Calculated properties

rhombohedral barium titanium oxide, at 4 GPa / rigid-ion Morse (force field) (remark: doubtful) / cell volume per atom: 13 Å^3/atom; vs experiment: BaTiO3 (R3m) at ambient pressure: volume = 12.84 Å³/atom (diffraction)
CaIrSn [P4/nmm] / MACE-MPA-0 (machine-learned potential) / polycrystalline shear modulus in the Voigt-Reuss-Hill approximation: 25.09 GPa / modulus of elasticity (Hill average): 64.41 GPa / C11: 93.29 GPa / C12: 20.81 GPa / C13: 35.28 GPa / C33: 77.22 GPa
MgNi4Sb [F-43m] / DFT-r2SCAN / cell volume per atom: 13 Å^3/atom
Al2HfN2 [R-3m], using the Sc2HfN2 cell parameters / BEEF-vdW / calculated electronic band gap: 0.0 eV